At the GGA-PBE level, w-BN (P63mc) (+2.4% uniaxial strain along [1-100], other dimensions held) (remark: without LO-TO splitting) shows a highest zone-center phonon of 1095 cm-1. When unstrained BN (hexagonal, AA' stacking, P63/mmc) is measured, the highest zone-centre phonon is 1366 cm⁻¹ (Raman spectroscopy).
According to PET-OMAD-S (machine-learned potential), Sb4N5 (I4/m, No. 87) (remark: without LO-TO splitting) has a highest zone-center phonon of 448 cm-1.
According to SevenNet-l3i5 (machine-learned potential), ZnPdMg (Imma, No. 74) (remark: without LO-TO splitting) has a highest zone-center phonon of 312 cm-1.
According to GGA-PBE, PbGe (F-43m, No. 216) (on the lattice of PbSn) (remark: without LO-TO splitting) has a highest zone-center phonon of 121 cm-1.